With PET-OMat-S (machine-learned potential), we obtain for Cu2FeSnS4 (I-42m) (+3% uniaxial strain along [110]) a volume of 20 Å^3/atom. Experimentally, unstrained Cu2FeSnS4 (I-42m) has a volume of 19.91 Å³/atom (diffraction).
With SevenNet-0 (machine-learned potential), we obtain for HfNiGe2 (Pmn2_1, No. 31) a volume of 16 Å^3/atom.
With PET-OMat-S (machine-learned potential), we obtain for ZnGeN2 (P3m1, No. 156) a volume of 12 Å^3/atom. Experiment gives ZnGeN2 (Pna21) a volume of 11.40 Å³/atom (diffraction).
Calculations on In (I4_1/amd, No. 141) with PBE yield a volume of 29 Å^3/atom. Experimentally, In (I4/mmm) has a volume of 26.14 Å³/atom (diffraction).